Crystal	Space group	Case	Method	Remark	Result	lab value
Hf2Zr2C3N	R-3m	-0.8% biaxial strain in the (10-10) plane	DFT-PBE	-	density of states within about 0.2 eV of the Fermi level 0.168 states/eV per atom; energy relative to the unstrained cell 2.799 meV/atom; mean in-plane stress, positive in tension -4.396 GPa	-
TaMo2B6	P6/mmm	-	DFT-PBEsol	-	density of states within about 0.2 eV of the Fermi level 0.486 states/eV per atom	-
δ-NbN	-	-	DFT-PBEsol	doubtful	density of states within about 0.2 eV of the Fermi level 0.433 states/eV per atom; elastic constant C11 716.2 GPa; Poisson's ratio (Hill average) 0.321; longitudinal speed of sound in a polycrystal 7.830 km/s	C11 = 608 GPa (295 K, neutron scattering), Poisson's ratio = 0.26 (sound velocity); NbN (hexagonal epsilon-NbN, P63/mmc): longitudinal speed of sound = 8.77 km/s (ceramic, 300 K, ultrasonic interferometry)
EuPdCdCu	F-43m	-	DFT-PBE	doubtful	density of states within about 0.2 eV of the Fermi level 0.453 states/eV per atom; spin polarisation near the Fermi level 14.67 %	-